Simulation summary

According to PBEsol, intermetallic LaScPd2Ga2 in P-3m1, no. 164 has a mean atomic volume of 19 Å3/atom.

According to PET-OMAD-S (machine-learned potential), Sc4AsSe3 in Cmmm, no. 65 has a mean atomic volume of 20 Å3/atom.

At the r2SCAN level, barium copper telluride (BaCu2Te2) in Pnma, no. 62 shows a mean atomic volume of 26 Å3/atom.

At the HSE06 level, potassium strontium zinc sulfide (K2SrZn2S4) in C2/m, no. 12 shows a mean atomic volume of 26 Å3/atom.

At the MACE-MPA-0 (machine-learned potential) level, intermetallic MoPd7Rh in Fmm2, no. 42 shows a mean atomic volume of 15 Å3/atom.

According to PET-OMat-S (machine-learned potential), HfSiS in P4/nmm has a mean atomic volume of 17 Å3/atom. As measured, HfSiS (P4/nmm) has a volume of 16.52 Å³/atom (diffraction).

At the MACE-MPA-0 (machine-learned potential) level, barium hafnium oxide (Ba2HfO4) in I4/mmm, no. 139 shows a mean atomic volume of 17 Å3/atom.

At the PET-OMat-S+D3(BJ) (machine-learned potential) level, Al10As8BiP in P-4, no. 81 shows a mean atomic volume of 23 Å3/atom.

At the PET-OMat-S (machine-learned potential) level, intermetallic Sc5IrPt4 in P4/mmm, no. 123 shows a mean atomic volume of 18 Å3/atom.

At the PBEsol level, intermetallic Nb4Co3Ni5 in Amm2, no. 38 shows a mean atomic volume of 12 Å3/atom.

At the PET-MAD-S 1.6 (machine-learned potential) level, KClF6 in R-3, no. 148 shows a mean atomic volume of 14 Å3/atom.

At the PBEsol level, intermetallic FeCo4Al3 in P4/mmm, no. 123 shows a mean atomic volume of 11 Å3/atom.

According to r2SCAN+SOC, hafnium zirconium nitride (Hf3Zr6N) in Cmc21, no. 36 has a mean atomic volume of 21 Å3/atom.

At the PBEsol level, intermetallic HfPdCu in P4/mmm, no. 123 shows a mean atomic volume of 16 Å3/atom.

At the MACE-MPA-0 (machine-learned potential) level, Ruddlesden–Popper Ba3Zr2O7 shows a mean atomic volume of 17 Å3/atom.

According to r2SCAN+rVV10, intermetallic Ba2Sr3Pd in Immm, no. 71 has a mean atomic volume of 50 Å3/atom.

At the r2SCAN level, WSi3O8 in Immm, no. 71 shows a mean atomic volume of 9 Å3/atom.

According to PBEsol, intermetallic Zr2NbAg in P4/mmm, no. 123 has a mean atomic volume of 20 Å3/atom.

At the r2SCAN+rVV10 level, zirconium molybdenum chromium carbide (ZrMoCr2C2) in P4mm, no. 99 shows a mean atomic volume of 12 Å3/atom.

At the PBEsol level, hafnium niobium carbide (Hf2Nb2C3) in P-1, no. 2 shows a mean atomic volume of 13 Å3/atom.

At the rVV10 level, ordered GaSe0.75S0.25 in Cm, no. 8 shows a mean atomic volume of 25 Å3/atom.

According to r2SCAN, PdCo2RhO6 in R3 has a mean atomic volume of 10 Å3/atom.

According to HSE06, BaGeAs2 in I-42d, no. 122 has a mean atomic volume of 28 Å3/atom.

According to rigid-ion Morse (force field), Gd2S3-type Sc2O3 in Pnma has a mean atomic volume of 11 Å3/atom. Measurements on Sc2O3 (Ia-3) find a volume of 11.80 Å³/atom (diffraction).